Within PET-OMAD-S (machine-learned potential), Ba2PbS3 [P-3m1, #164] is found to have a volume of 29.9 Å3/atom.

Within r²SCAN, WTa2Al8 [C2/m, #12] is found to have a shortest Al nearest-neighbour distance of 2.665 Å and a longest Al–neighbour distance in the first coordination sphere of 2.950 Å.

Within r²SCAN, Ta2Nb2SiC2 [R3m] (-1.2% biaxial strain in the (0001) plane) is found to have a volume of 13.9 Å3/atom.

Mn3Pb [P4mm] was studied in MACE-MPA-0 (machine-learned potential) (remark: doubtful), where its volume equals 16.2 Å3/atom.

As measured, MgGa2Se4 (defect chalcopyrite-like, tetragonal, I-4) has a band gap of 2.96 eV (powder, 300 K, UV-Vis-NIR diffuse reflectance). MgGa2Se4 [R3m] was studied in HSE, where its calculated band gap equals 0.53 eV.

Cs2NaLi2Br5 [P1, #1] (+1.5% uniaxial strain along [100]) was studied in HSE12 (remark: doubtful: the cell's symmetry or starting geometry may have kept it from a lower structure), where its calculated band gap equals 5.75 eV.

SrRh2S6 [P-31m] was studied in r²SCAN, where its length of lattice vector a equals 6.676 Å, its length of lattice vector c equals 4.665 Å, its density equals 4.480 g/cm³ and its mean NN distance equals 2.413 Å.

Within GGA-PBEsol, SnBi2ZrO6 [R3] is found to have a ΔE_f of -1.85 eV atom⁻¹.

RhIn2 [Pnma, #62] was studied in PET-OMat-S (machine-learned potential) (remark: doubtful: it relaxed to a cell whose proportions differ from the given one's by over 8%), where its Debye temperature Θ_D from the average sound velocity equals 230.6 K.

TaAu [Cmme, #67] was studied in DFT-LDA, where its electronic DOS in a window of about ±0.2 eV centered on the Fermi energy equals 0.707 states/eV per atom and its mean Fermi speed equals 4.815 10⁵ m/s.

cinnabar-type HgO (+1.5% biaxial strain in the (10-10) plane) was studied in vdW-DF-C09, where its strain-induced change in total energy equals 1.911 meV per atom and its mean in-plane stress σ_∥ (positive = tensile) equals 1.371 GPa.

Experimentally, ZnO (P63mc) has a volume of 11.80 Å³/atom (diffraction). B2 ZnO was studied in PET-OMat-S (machine-learned potential), where its volume equals 9.8 Å3/atom.

Ga2Al4N3P3 [Cm] (+2% biaxial strain in the (100) plane, other dimensions held) was studied in HSE, where its calculated smallest direct gap equals 1.206 eV, its strain-induced change in total energy equals 11.14 meV per atom and its mean in-plane stress σ_∥ (positive = tensile) equals 5.750 GPa.

Within HSE, CaSnS2 [R-3m] (remark: doubtful: it includes the strain energy of another functional's geometry) is found to have a configurational energy (P4/mmm ordering taken as zero) of 42.28 meV per atom.

Within vdW-DF3-opt1, La4Y2Ge3Se3 [C2/m, #12] is found to have an electronic DOS in a window of about ±0.4 eV centered on the Fermi energy of 0.395 states/eV per atom.

Within r²SCAN, RbNaIrF6 [P312, #149] is found to have a volume of 18.4 Å3/atom.

When unstrained SiC (4H, P63mc) is measured, the hole mass is 1 m_e (300 K). Within GFN1-xTB (tight binding), SiC [P3m1, #156] (+1% uniaxial strain along [1-100]) is found to have an orientationally averaged effective hole mass (harmonic average) of 0.990 mₑ, a strain-induced change in total energy of 1.230 meV per atom and a uniaxial stress (+ tensile, − compressive) of 3.489 GPa.

Within r²SCAN, Zr6Cr [R-3, #148] is found to have a density of 6.628 g/cm³, a mean NN distance of 2.744 Å, a length of lattice vector a of 12.80 Å, a length of lattice vector c of 3.173 Å and a mean distance between the chromium site and the 8 closest atoms of 2.851 Å.

MoPd3Si2 [P4/mmm, #123] was studied in PBEsol+SOC, where its electronic DOS in a window of about ±0.2 eV centered on the Fermi energy equals 0.628 states/eV per atom.

VFe6Ir [P4/mmm, #123] was studied in PBEsol+DMFT, where its calculated band gap equals 0.00 eV.

NaInBiH [P63mc, #186] was studied in HSE, where its ΔE_f equals -0.17 eV atom⁻¹.

Ba2TcSe4 [I4/mmm, #139] (-1.2% biaxial strain in the (100) plane) was studied in r²SCAN, where its electronic DOS in a window of about ±0.2 eV centered on the Fermi energy equals 0.597 states/eV per atom, its strain-induced change in total energy equals 2.388 meV per atom and its mean in-plane stress σ_∥ (positive = tensile) equals -1.072 GPa.

FeNiF6 [R-3] was studied in GGA-PBEsol, where its largest atomic spin magnetic moment equals 3.724 μ_B.

Co2C [Pbcn, #60] (on the lattice of Co2N) was studied in SevenNet-l3i5 (machine-learned potential), where its compression modulus equals 261 GPa.